First-principles data

crystal & space group & case & experiment & functional & remark & calculated bandgap energy [eV] \\
\hline
La1 Mn1 Ru1 Si2 & I-4m2, tetragonal & +1.5% uniaxial deformation along [100] & - & r2SCAN meta-GGA & - & 0.00 \\
Rh2 Th1 & P6$_3$/mmc, hexagonal & under 6 GPa & - & DFT (PBEsol) & - & 0.00 \\
La2 O6 Pb1 Sn1 & R-3, rhombohedral & -1% (0001) biaxial strain & - & HSE06 hybrid DFT & - & 3.45 \\
ZrSSe & - & sheet & - & HSE03 & - & 1.16 \\
In1 N6 Sc5 & P4/mmm, tetragonal & - & - & PBE0 & - & 1.87 \\
Ba1 In2 P2 & P6$_3$/mmc, hexagonal & - & - & GW (G0W0@PBE) & - & 0.60 \\
BePbSTe & R3m & - & - & HSE06 hybrid DFT & - & 0.00 \\
N1 Pr1 & Fm-3m, cubic & - & smallest direct gap 1.03 eV (optical absorption edge) & DFT (PBE) & - & 0.00 \\
Co1 Mn1 Pt2 & P3m1, trigonal & - & - & r2SCAN meta-GGA & not the ground state & 0.00 \\
Ag4 Na4 S1 Se1 Te2 & I4mm, tetragonal & - & - & HSE06@PBE & - & 0.94 \\
wurtzite GaAs & P6$_3$mc, hexagonal & - & GaAs (zincblende, F-43m): band gap 1.42 eV (298 K) & HSE06 hybrid DFT & - & 0.93 \\
Co2 Fe3 Pd2 & R3m, rhombohedral & under uniaxial strain of -3.6% in the [0001] direction, other dimensions fixed & - & DFT-LDA & - & 0.00 \\